Simulation summary

Within r2SCAN, W8Co (space group I4/mmm) is found to have a spin polarisation of the electronic states near the Fermi level of 16.58 %.
CdZn2SeTe2 (space group P3m1) (+1.5% uniaxial strain along [11-20]) was studied in LDA (remark: doubtful: the gap is so narrow that the bands may be crossed or inverted), where its calculated band-gap energy equals 0.0 eV.
Within PBEsol, Mn7Ru (space group I4/mmm) is found to have an average volume per atom of 11 Å^3/atom.
Pb<sub>2</sub>Cd<sub>6</sub>Se<sub>4</sub>Te<sub>3</sub>S (space group Fmm2) was studied in r2SCAN, where its formation enthalpy equals -0.6 eV per atom.
copper manganite (space group Fd-3m) (spins parallel) was studied in SOGGA11, where its density of states within about 0.4 eV of the Fermi energy equals 0.501 states/eV per atom, its spin polarisation of the electronic states near the Fermi level equals -81.86 % and its maximum local spin moment equals 2.351 Bohr magnetons.
Within SevenNet-l3i5+D3(BJ) (machine-learned potential), Zn<sub>4</sub>SiGeO<sub>8</sub> (space group C2/m) is found to have an average volume per atom of 10 Å^3/atom.
Ti<sub>4</sub>BC (space group Imma) (at 16 GPa) was studied in MS-B86bl, where its density of states within about 0.4 eV of the Fermi energy equals 0.634 states/eV per atom.
Within HSE06, AuSbO<sub>2</sub> (space group C2/m) is found to have a calculated band-gap energy of 2.4 eV.
Within GFN1-xTB (tight binding), Co<sub>3</sub>Si (space group P6<sub>3</sub>/mmc) (-3% uniaxial strain along [1-100]) is found to have an average volume per atom of 10 Å^3/atom.
In experiments on CuGaS2 (chalcopyrite, I-42d), the density is 4.38 g/cm³ (298 K). Within r2SCAN, CuAu-ordered CuGaS2 (space group P-4m2) is found to have a lattice constant a of 3.718 Å, a c-axis length of 5.371 Å, a ρ<sub>calc</sub> of 4.414 g/cm³ and an average distance from each atom to its closest neighbor of 2.288 Å.
TiMnSe<sub>8</sub> (space group P422) was studied in HSE06 (remark: doubtful: it includes the strain energy of another functional's geometry), where its formation enthalpy equals -0.2 eV per atom.
Within PET-OMat-S (machine-learned potential), CaAl<sub>2</sub>Te<sub>4</sub> (space group I422) is found to have an average volume per atom of 32 Å^3/atom.
β′-TaRu (+1.5% uniaxial strain along [001]) was studied in SG4, where its density of states within about 0.2 eV of the Fermi energy equals 0.986 states/eV per atom, its Fermi velocity averaged over the Fermi surface equals 5.016 10⁵ m/s, its strain energy per atom equals 1.708 meV atom⁻¹ and its longitudinal stress in uniaxial tension (+) or compression (−) equals 3.097 GPa.
Within TM, manganese disulphide (space group R-3m) is found to have a total magnetic moment per atom of 1.0 μ_B/atom.
Pb<sub>4</sub>H<sub>6</sub>Cl<sub>10</sub>Si<sub>4</sub> (space group P-1) (at 1.5 GPa) was studied in HSEsol, where its calculated band-gap energy equals 2.9 eV.
Within PBEsol, Fe3N2 (space group I4/mmm) (spins alternating (110) planes) is found to have a calculated band-gap energy of 0.0 eV.
PtNi<sub>8</sub> (space group I4/mmm) was studied in PET-OMat-S (machine-learned potential), where its average volume per atom equals 11 Å^3/atom.
Mg<sub>2</sub>Fe<sub>3</sub>Ga (space group R-3m) was studied in PBEsol, where its density of states within about 0.2 eV of the Fermi energy equals 0.900 states/eV per atom, its spin polarisation of the electronic states near the Fermi level equals -42.47 %, its arithmetic mean of the Voigt and Reuss shear moduli equals 61.79 GPa, its E<sub>VRH</sub> equals 155.9 GPa, its C11 equals 187.9 GPa and its C12 equals 73.82 GPa.
CaGeTe<sub>2</sub> (space group P4/mmm) was studied in r2SCAN, where its energy difference ΔE with respect to the R-3m ordered configuration equals -16.84 meV atom⁻¹.
Within TASK, Pb<sub>4</sub>Hg<sub>3</sub>S<sub>6</sub>Se (space group R3m) is found to have a calculated lowest direct bandgap of 1.103 eV.
Bi<sub>4</sub>P<sub>2</sub>Se<sub>3</sub> (space group P-3m1) was studied in MACE-MPA-0+D3(BJ) (machine-learned potential) (remark: without LO-TO splitting), where its ω<sub>max</sub>(Γ) equals 232 1/cm.
Within PBEsol, Fe<sub>2</sub>Ni<sub>9</sub>As (space group P4/mmm) (at 7.5 GPa) is found to have a volumetric strain of -3.174 %.
MgSc<sub>2</sub>O (space group R-3m) was studied in HSE12, where its calculated band-gap energy equals 0.0 eV.
Cs<sub>3</sub>Cu<sub>2</sub>Cl<sub>3</sub>IBr (space group I-4m2) was studied in PBEsol, where its formation enthalpy equals -1.3 eV per atom.
Within r2SCAN, InGeO<sub>3</sub> (space group P-31m) is found to have a directionally averaged hole effective mass (harmonic mean) of 0.849 m₀, an arithmetic mean of the Voigt and Reuss shear moduli of 48.64 GPa, an E<sub>VRH</sub> of 127.9 GPa, a C11 of 223.9 GPa and a C12 of 90.52 GPa.
Within HSE06+D3(BJ), Hf<sub>3</sub>TaS<sub>2</sub>Te<sub>5</sub>Se (space group Pm) (-1.5% biaxial strain in the (010) plane) is found to have an average volume per atom of 24 Å^3/atom.
Measurements on NaSnAs (P63mc) find a band gap of 0.65 eV (powder, diffuse reflectance). NaSnAs (space group R-3m) was studied in HSE06, where its calculated band-gap energy equals 0.2 eV.
Within r2SCAN, HgCd3Se3Te (space group P3m1) is found to have a ρ<sub>calc</sub> of 6.141 g/cm³, an average distance from each atom to its closest neighbor of 2.686 Å, a lattice constant a of 4.421 Å, a c-axis length of 14.41 Å and an average nearest-neighbor distance at the 4-coordinate Cd site of 2.691 Å.
Within SevenNet-0+D3(BJ) (machine-learned potential), 2H β-gallium monoselenide (+1% uniaxial strain along [0001], other dimensions held) is found to have a strain energy per atom of 0.317 meV atom⁻¹ and a longitudinal stress in uniaxial tension (+) or compression (−) of 0.395 GPa.
Within PBEsol, MnRu<sub>5</sub>Si<sub>4</sub> (space group P4/mmm) (remark: not the ground state) is found to have an average volume per atom of 12 Å^3/atom.
Within PBEsol, BaHgIn (space group C2/m) is found to have an average volume per atom of 31 Å^3/atom.
HfBi (space group P2<sub>1</sub>3) was studied in PBEsol, where its average volume per atom equals 23 Å^3/atom.